When ordered ReS0.5Se0.5Te (P3m1) is calculated with DFT (PBEsol) (remark: doubtful: it includes the strain energy of another functional's geometry), the formation energy is 0.09 eV/atom.

We ran DFT (r2SCAN) on hafnium(IV) silicate (I4_1md) (pressure: 15 GPa) and found that its V/N is 9.6 Å3/atom. As measured, HfSiO4 (I41/amd) at ambient pressure has a volume of 10.73 Å³/atom (diffraction).

We ran DFT (PBE) on GeHfO4 (Cmmm) and found that its m_e* is 0.33 m0.

When the silver chromium nickel oxide Ag2CrNiO4 (C2/c) is calculated with PBE+U, the maximum local spin moment is 2.900 μ_B.

When ordered GaTe0.25Se0.75 (P3m1) (+0.5% uniaxial strain parallel to [0001]) is calculated with PBE+D3(BJ) (remark: without LO-TO splitting), the ω_max(Γ) is 296 cm-1.

We ran DFT (PBEsol) on the scandium indium oxide ScInO3 (R3c) (under biaxial strain of -1.2% in the (0001) plane) and found that its out-of-plane strain ε_⊥ for the (0001) orientation is 1.269 %.

When ordered Ta0.5Nb0.5W (P2/m) is calculated with DFT (PBEsol), the minimum optical phonon frequency ω_min at the Γ point (imaginary modes negative) is 140.5 cm-1.

When the hafnium zirconium oxide HfZr2O6 (C2) (-1.2% uniaxial strain parallel to [100]) is calculated with r²SCAN+rVV10 (remark: doubtful), the m_h* (harmonic average over directions) is 2.469 m0.

When the rubidium indium copper oxide RbInCu2O4 (Amm2) is calculated with DFT (PBE) (remark: doubtful: it includes the strain energy of another functional's geometry), the formation energy is -0.69 eV/atom.

When the niobium tungsten nickel silicide Nb3WNi4Si4 (Pm) is calculated with DFT (PBEsol), the electronic density of states near the Fermi level (within about 0.4 eV) is 0.566 states/eV per atom.

We ran revPBE on ordered Sn0.5Si0.5O2 (C2) and found that its calculated E_g^dir is 3.062 eV.

When a 2D form of ruthenium nickel chloride RuNiCl6 (both in-plane lattice constants changed by +0.5%) is calculated with MACE-MPA-0 (machine-learned potential) (remark: without LO-TO splitting), the ω_max(Γ) is 304 cm-1.

When ordered Zr0.25Ti0.75Si (Pmmm) is calculated with DFT (PBEsol), the formation energy is -0.60 eV/atom.

We ran r²SCAN+rVV10 on Pb2ZrNbO6 (P4mm) and found that its calculated E_gap is 0.00 eV.

We ran DFT (r2SCAN) on In5Al2P5Sb2 (R3m) and found that its calculated density is 4.567 g/cm^3, its average nearest-neighbor distance is 2.515 Å, its lattice constant a is 4.221 Å, its unit-cell edge length c is 72.57 Å and its mean distance d_avg of the 4 nearest atoms from the P site is 2.543 Å.

We ran r²SCAN+rVV10 on the vanadium tin selenide VSnSe4 (P2/m) (lattice parameters set to VSnS4 values) and found that its electronic density of states near the Fermi level (within about 0.2 eV) is 0.450 states/eV per atom, its spin polarization near E_F is 55.77 % and its maximum local spin moment is 1.383 μ_B.

We ran DFT (r2SCAN) on hexagonal close-packed nickel (under biaxial strain of -2.4% in the (11-20) plane) and found that its magnetic moment is 0.70 μB per atom. When unstrained Ni (Fm-3m) is measured, the saturation moment per atom is 0.606 μB (at absolute zero).

When rutile tin(IV) oxide is calculated with DFT (PBEsol), the single-crystal elastic constant C44 is 89.11 GPa and the polycrystalline Poisson's ratio ν (Hill average) is 0.300. As measured, SnO2 (P42/mnm) has a C44 of 103.1 GPa (single crystal, 300 K) and a Poisson's ratio of 0.294 (rutile, 298 K, Hill average from single-crystal constants, ultrasonic pulse).

We ran DFT (LDA) on the strontium cadmium iridium oxide Sr3CdIrO6 (R-3c) and found that its V/N is 13.5 Å3/atom.

When scandium orthotantalate (C2/c) is calculated with HSE03, the calculated E_gap is 5.13 eV.

We ran PET-OMat-S (machine-learned potential) on Al2AsSb (C222) (-4.5% uniaxial strain along [100], other dimensions held) and found that its elastic strain energy is 15.29 meV per atom and its uniaxial stress (tension positive) is -4.126 GPa.

We ran GFN1-xTB (tight binding) on PbSi3C2Ge2 (Cmm2) (-3% uniaxial strain parallel to [001]) and found that its V/N is 17.1 Å3/atom.

We ran PBE0@PBE on Ge3SSeTe (Cm) (strained +2.25% in shear between [010] and [001]) and found that its calculated E_gap is 1.34 eV.

We ran DFT (r2SCAN) on the W-Mo compound W6Mo (R-3) (under biaxial strain of +1.5% in the (0001) plane) and found that its elastic strain energy is 12.12 meV per atom and its mean in-plane stress (negative in compression) is 8.136 GPa.